Computed values

At the HSE06 level, Li8SiO6 (space group Cm) shows a calculated minimum direct energy gap of 6.29 eV, a ρ of 2.17 g/cc and a ΔE vs. competing phases of 43 meV per atom.
According to PBEsol against the same mixture, perovskite CaNiH₃ (compare: mixture) has a PBEsol decomposition energy ΔE_decomp (compound minus competing-phase mixture) of -44 meV per atom.
At the an independent-particle absorption spectrum (r²SCAN+rVV10, shifted to HSE06's gap) level, tetragonal CsAuBr3 perovskite (space group I4/mmm) shows a calculated absorption onset relative to the band gap of 0.05 eV.
According to r2SCAN, cubic MnPd₂Te (space group Fm-3m) has a degree of spin polarization of the current of 0.0 %, a smallest principal plasma frequency of 2.17 eV, a largest principal value of the plasma frequency tensor of 2.17 eV, a ρλ product of 48.2 10⁻¹⁶ Ω m², a ρλ along the best axis of 48.2 10⁻¹⁶ Ω m² and a resistivity–mean free path product along the least favorable axis of 48.2 10⁻¹⁶ Ω m².
According to r2SCAN, β-diplatinum silicide has a net magnetic moment μ of 0.00 μB/atom.
According to r2SCAN, T2-MgAl₂C₂ (space group P-3m1) has a ρ of 2.98 g/cc, a ΔE vs. competing phases of -35 meV per atom and a cohesive energy (E_coh) of 5.01 eV per atom.
According to r2SCAN, NbGeSb (space group P4/nmm) has a volume per atom of 19.1 Å³/atom.
At the r²SCAN+rVV10 level, orthorhombic K₂Se₃ (dipotassium triselenide) (space group Immm) shows a ΔE_f of -0.91 eV per atom.
At the r²SCAN+rVV10 level, cubic RbH (rubidium hydride) (space group Pm-3m) shows a net magnetic moment μ of 0.00 μB/atom.
At the r²SCAN, from the Fermi surface level, monoclinic BaAg₂CuTe₃ (space group C2/m) shows a mean plasma energy ħω_p of 3.33 eV.
At the r2SCAN level, hexagonal TaRhP₂ (space group P6₃/mmc) (wavelength: 633, thickness: 10) shows a lowest plasma energy E_p over electric-field directions of 3.55 eV, an optical reflectivity at a wavelength of 633 nm of 56 %, a localized surface plasmon resonance quality factor −ε_1/ε_2 at 633 nm of 0.06, a L* of 75, a redness (a*) of 6 and a b* value of 9.
According to r²SCAN+rVV10, cubic NaBiS₂ (sodium bismuth disulfide) (space group Fd-3m) has a largest principal effective mass of holes of 1.84 mₑ, a splitting between the top two valence bands at the VBM of 0.22 eV, a closest approach in energy of the next band to the lowest conduction band in the vicinity of the CBM of 0.11 eV, a smallest separation ΔE_min to the next band for near-edge hole states of 0.00 eV and a m*_max (electrons and holes, all directions) of 1.84 mₑ.
According to r2SCAN, CsYHg4 (space group P6/mmm) has a r2SCAN resistivity of a square wire of width 8 nm at room temperature of 88.4 uOhm cm.
At the LDA level, orthorhombic Mo₂BC (molybdenum boron carbide) (space group Cmcm) shows a TD-DFT optical penetration depth δ_p at λ = 30.4 nm of 8.6 nm, a TD-DFT optical penetration depth δ_p at λ = 58.4 nm of 5.5 nm, a reflectance at a wavelength of 30.4 nm from time-dependent density functional theory of 2.37 % and a reflectance at a wavelength of 58.4 nm from time-dependent density functional theory of 33.7 %.
At the PBEsol level, monoclinic NaAsF₄ (space group C2) shows a calculated bandgap of 4.61 eV.
According to HSE06, hexagonal NaSnP (space group P6₃mc) has a calculated bandgap of 1.03 eV. When NaSnP (P63mc) is measured, the band gap is 0.95 eV (powder, diffuse reflectance).
At the PBE level, rhombohedral NaGeP (space group R3m) shows an electron band mass of 0.27 mₑ.
At the r²SCAN+rVV10 level, monoclinic Na₂Tl₂P₂S₆ (space group C2/m) shows a m*_DOS,e of 0.58 mₑ, a smallest principal value of the conduction-band effective mass tensor of 0.35 mₑ, a maximum directional electron effective mass of 1.46 mₑ, an energy separation to the next conduction band at the CBM of 1.16 eV, a hole DOS mass of 2.07 mₑ and a hole effective mass in the lightest direction of 0.41 mₑ.
At the r²SCAN+rVV10 level, trigonal Al₉BAsN₉ (space group P3m1) shows a calculated Kane energy at the minimum direct band gap of 0.03 eV.
At the HSE06 level, LaOF (space group P-43m) shows a calculated bandgap of 6.43 eV.
According to r2SCAN, monoclinic Na₂Sr₂Ti₄VSi₂O₁₆(PO₄) (space group Pc) has a compression modulus of 67 GPa.
According to r2SCAN, orthorhombic TlClO₂ (space group Cmcm) has a ρ of 5.81 g/cc, a ΔE vs. competing phases of 409 meV per atom and a cohesive energy (E_coh) of 2.49 eV per atom.
According to r2SCAN, tetragonal NbBe₂B₂ (space group P4/mbm) has a net magnetic moment μ of 0.00 μB/atom.
According to isotropic Eliashberg theory in r²SCAN, Ti3GeC2 (space group P63/mmc) has a superconducting critical temperature T_c (isotropic Migdal–Eliashberg, r2SCAN) of 0.0 K.